Calculated properties

crystal & space group & case & measured & theory & result \\
\hline
(1 1 1)-oriented cubic Re6Sr4O19 surface & I23, no. 197 & - & - & r2SCAN & surface energy σ 1.15 J/m2 \\
cubic InRhP & F-43m, no. 216 & - & - & r2SCAN & calculated energy gap 0.00 eV \\
triclinic Hf2Cs4OF12 & P1, no. 1 & - & - & HSE06 & calculated minimum direct energy gap 6.16 eV \\
(3 0 -1)-oriented monoclinic RhOs3SrB4 surface & Pc, no. 7 & - & - & r2SCAN & surface energy σ 1.97 J/m2 \\
rhombohedral SiSF8 & R3m, no. 160 & - & - & BSE on r2SCAN & S K-edge XLD 2.12 Mb; Bethe-Salpeter exciton binding energy E_b of the first S 1s absorption peak 8.0 eV \\
cubic IrSi2 & Fm-3m, no. 225 & - & - & r2SCAN & V/N 15.2 Å^3/atom \\
(0 0 1)-oriented monoclinic PtB5P7O26 surface & P2, no. 3 & - & - & r2SCAN & surface energy σ 0.79 J/m2 \\
hexagonal W3TiN6 & P63/mcm, no. 193 & - & - & r2SCAN & V/N 11.1 Å^3/atom \\
rhombohedral AgPdCaLiSb2 & R3m, no. 160 & - & - & r2SCAN+rVV10 & shear modulus G 16 GPa; Young's modulus (Y) 45 GPa \\
Co3ScO6 & C2/m & - & - & HSE06 & calculated energy gap 4.07 eV \\
CsGeSbS4 & P21 & - & - & r2SCAN+rVV10 & formation energy from the elements -0.73 eV/atom \\
Tl2NiTiO6 & P21/c & - & - & r2SCANh & calculated minimum direct energy gap 1.53 eV; calculated density 9.06 g cm⁻³; decomposition energy ΔE_d (compound minus competing phases) 48 meV/atom \\
rhombohedral tin selenide (SnSe) & R3m, no. 160 & - & SnSe (Fm-3m): volume = 27.27 Å³/atom (diffraction) & HSE06 & V/N 27.8 Å^3/atom \\
LiYBi2 & P4/nmm & (102) surface & - & r2SCAN & electron work function 3.92 eV \\
Ba7Bi8O24 & P-4m2 & - & - & r2SCAN & V/N 16.5 Å^3/atom \\
monoclinic lanthanum tantalate (LaTaO4) & P2/c, no. 13 & - & - & HSE06 & calculated energy gap 5.69 eV \\
orthorhombic chromium tantalate (CrTaO4) & Cmmm, no. 65 & - & CrTaO4 (alloy, P42/mnm): shear modulus = 107 GPa, Young's modulus = 268 GPa & r2SCAN+U & shear modulus G 118 GPa; Young's modulus (Y) 304 GPa \\
monoclinic Ni3Zn2O8 & C2/m, no. 12 & - & - & r2SCAN+U & 4-phonon to total scattering rate ratio τ_4ph⁻¹/τ_tot⁻¹ for heat-carrying modes (phonon BTE, r2SCAN+U, 300 K) 6.1 %; gain in phonon thermal conductivity at 300 K with a single isotope per element (r2SCAN with a Hubbard U) 2.2 % \\
Tb8P2S7 & P-31m & - & - & r2SCAN & minimum plasma energy over polarizations 2.77 eV; E_p,mid/E_p,max of the three principal plasma energies 1; solar absorptance of a flat surface 50 %; visible light transmission (VLT) at 200 nm film thickness 22 %; localized surface plasmon resonance quality factor −ε_1/ε_2 at 555 nm 0.00; reflectance (555 nm) 5 % \\
X1-neodymium monosilicate & - & temperature: 300 & thermal conductivity = 2.26 W/(m K) (polycrystal, 295 K, hot disk) & HSE06 & κ_L along c at 300 K (HSE06, phonon BTE) 3.89 W/(m·K) \\
(2 1 1)-oriented cubic TiSr2GeO6 surface & Fm-3m, no. 225 & - & - & r2SCAN & surface energy σ 1.20 J/m2 \\
(1 0 0)-oriented cubic AlIrNb6 surface & Pm-3, no. 200 & - & - & r2SCAN & surface energy σ 2.49 J/m2 \\
MgB2C2 & Cmce & - & - & r2SCAN & V/N 9.5 Å^3/atom \\
hexagonal TaFeN2 & P63/mmc, no. 194 & - & - & r2SCAN & calculated density 10.96 g cm⁻³; decomposition energy ΔE_d (compound minus competing phases) 188 meV/atom; cohesive energy E_c 6.24 eV/atom; DOS(E_F) 0.21 per eV per atom \\